First-principles data

Q: What does PBEsol give for AlGaP₂ (space group P-4m2) (under uniaxial strain of +1.5% in the [001] direction) (remark: without LO-TO splitting)?
A: The highest zone-center phonon is 428 cm-1.

Q: What does r²SCAN give for NaLi2Bi3S6 (space group C2/m) (-1.5% biaxial strain in the (010) plane) (remark: without LO-TO splitting)?
A: The highest zone-center phonon is 268 cm-1.

Task: estimate the PET-MAD-S 1.6 (machine-learned potential) result for Ga₂Sr (space group P6/mmm) (under uniaxial strain of -1.5% in the [1-100] direction) (remark: without LO-TO splitting).
Answer: highest zone-center phonon 234 cm-1

Task: estimate the PBEsol result for Rb2Ca2AsSb (space group P4mm) (+1.5% biaxial strain in the (001) plane) (remark: without LO-TO splitting).
Answer: highest zone-center phonon 203 cm-1

Q: What does PET-OMAD-S+D3(BJ) (machine-learned potential) give for Cd2SbVAs4 (space group Pmm2) (remark: without LO-TO splitting)?
A: The highest zone-center phonon is 377 cm-1.

Task: estimate the PET-OMat-S (machine-learned potential) result for hcp Re (space group P63/mmc) (+2% biaxial strain in the (11-20) plane) (remark: without LO-TO splitting).
Answer: highest zone-center phonon 108 cm-1

Q: What does r²SCAN give for an atomically thin sheet of GaS (uniaxial strain of +1.6% in the sheet plane, transverse to the shortest primitive vector) (remark: without LO-TO splitting)?
A: The highest zone-center phonon is 370 cm-1.

Task: estimate the PBEsol result for cubic perovskite O₃SrTi (+1.5% biaxial strain parallel to (001), zero out-of-plane strain) (remark: without LO-TO splitting).
Answer: highest zone-center phonon 516 cm-1
In experiments on unstrained O3SrTi (cubic perovskite, Pm-3m), the highest zone-centre phonon is 544 cm⁻¹ (single crystal, 300 K, infrared ellipsometry).

Task: estimate the PET-OMat-S (machine-learned potential) result for Co₂O₄Pt (space group Imma) (remark: not the ground state; without LO-TO splitting).
Answer: highest zone-center phonon 580 cm-1

Task: estimate the MACE-MPA-0 (machine-learned potential) result for NiSc (space group Pm-3m) (-1.5% biaxial strain in the (001) plane) (remark: without LO-TO splitting).
Answer: highest zone-center phonon 178 cm-1

Q: What does LDA give for HSi₃ (space group P-3m1) (ε_biax = -1% in the (0001) plane) (remark: without LO-TO splitting)?
A: The highest zone-center phonon is 2166 cm-1.

Task: estimate the PBE+D3(BJ) result for BiBr₈Ta (space group P2/m) (remark: without LO-TO splitting).
Answer: highest zone-center phonon 246 cm-1